1. 3C-SiC [F-43m]: r2SCAN volume 10.4 Å³ per atom [expt.: volume 10.35 Å³/atom (diffraction)]
2. Cd2ZnTe3 [I-4m2]: Stillinger-Weber (force field) volume 32.0 Å³ per atom
3. hexagonal Au1 Ge1 Lu1 [P6₃mc, hexagonal], +4.5% biaxial strain in (0001), no Poisson relaxation: PBEsol computed band gap 0.00 eV
4. tetragonal As1 B2 N1 [P-4m2, tetragonal], ε_[110] = -3%, uniaxial: GFN1-xTB (tight binding) volume 9.4 Å³ per atom
5. ScSe [Fm-3m], on the lattice of ScS: vdW-DF-C09 density of states within about 0.2 eV of the Fermi level 0.473 states/eV per atom, mean Fermi velocity 7.863 10⁵ m/s
6. GaAlP2 [P3m1]: PBEsol bulk modulus 86 GPa
7. orthorhombic Si4 Ti1 V1 [F222, orthorhombic]: r2SCAN volume 13.2 Å³ per atom
8. MgO [Fm-3m], +2.25% shear strain between [001] and [110]: GW (G₀W₀@PBE) computed band gap 7.06 eV [expt.: unstrained MgO (rock salt, Fm-3m): band gap 7.7 eV]
9. cubic ReO₃: PBEsol lattice constant a 3.747 Å, density 7.392 g/cm³, mean distance to the nearest neighbour 1.874 Å, shortest distance from O to its first shell of neighbours 1.874 Å, longest distance from O to its first shell of neighbours 1.874 Å [expt.: a = 3.75 Å (cubic), density 7.43 g/cm³]
10. cubic HgF₂, at a pressure of 3 GPa: PBEsol mean electron mass 0.27 electron masses
11. cubic C4 Nb3 Zr1 [Pm-3m, cubic]: PBE density of states within about 0.4 eV of the Fermi level 0.334 states/eV per atom
12. defect chalcopyrite CdGa₂S₄: LDA hole mass (harmonic mean over directions) 0.413 m_e [expt.: hole mass 0.59 m_e (single crystal, 10 K, analysis of measured exciton spectra)]
13. tetragonal ordered Zn₀.₅Hg₀.₅S [P-4m2, tetragonal]: PBEsol shear modulus (Hill average) 22.87 GPa, Young's modulus (Hill average) 61.81 GPa, highest zone-centre vibration of the computed cell 299.6 cm⁻¹, energy of mixing from ZnS and HgS in the F-43m structure 17.73 meV/atom, Poisson's ratio (Hill average) 0.351, longitudinal speed of sound in a polycrystal 4.010 km/s
14. InAlP2 [P3m1], -4.5% biaxial strain in the (0001) plane: PBEsol bulk modulus 97 GPa
15. tetragonal Ag1 Cl2 K1 [P4/mmm, tetragonal]: PBEsol shear modulus (Hill average) 11.40 GPa, Young's modulus (Hill average) 30.58 GPa, highest zone-centre vibration of the computed cell 252.7 cm⁻¹, Poisson's ratio (Hill average) 0.342, longitudinal speed of sound in a polycrystal 3.584 km/s, transverse speed of sound in a polycrystal 1.757 km/s
16. rhombohedral C1 Ge1 [R-3m, rhombohedral], ε_[0001] = +1.2%, uniaxial: RPBE hole mass (harmonic mean over directions) 0.277 m_e, energy relative to the unstrained cell 2.005 meV/atom, uniaxial stress, positive in tension 4.254 GPa
17. tetragonal Lu1 O8 P2 Y1 [I-4m2, tetragonal]: PET-OMAD-S (machine-learned potential) transverse speed of sound in a polycrystal 3.648 km/s, elastic Debye temperature 531.6 K
18. tetragonal Ni2 P2 Y1 [I4/mmm, tetragonal]: PET-OMat-S (machine-learned potential) energy of formation -1.03 eV per atom
19. MAX-phase Ti₂CGe: PET-MAD-S 1.6 (machine-learned potential) energy of formation -0.92 eV per atom
20. Ca2N [R-3m], -0.75% biaxial strain in the (0001) plane: PBE+D3(BJ) computed band gap 0.00 eV
21. T2-MgAl₂C₂ [P-3m1, trigonal]: GLLB-SC computed smallest direct gap 4.333 eV
22. alpha-GeTe [R3m]: PBEsol (remark: without LO-TO splitting) top optical phonon 122 cm⁻¹ [expt.: highest zone-centre phonon 127 cm⁻¹ (rhombohedral ferroelectric, Raman scattering)]
23. hexagonal Mo1 Sb1 [P-6m2, hexagonal]: PBE lowest optical phonon at the zone centre (negative if imaginary) 227.3 cm⁻¹
24. hexagonal Ag3 Ni1 [P-6m2, hexagonal]: PET-OMat-S (machine-learned potential) shear modulus (Hill average) 33.35 GPa, Young's modulus (Hill average) 90.51 GPa, elastic constant C11 157.2 GPa, elastic constant C12 95.05 GPa, elastic constant C13 68.58 GPa, elastic constant C33 172.1 GPa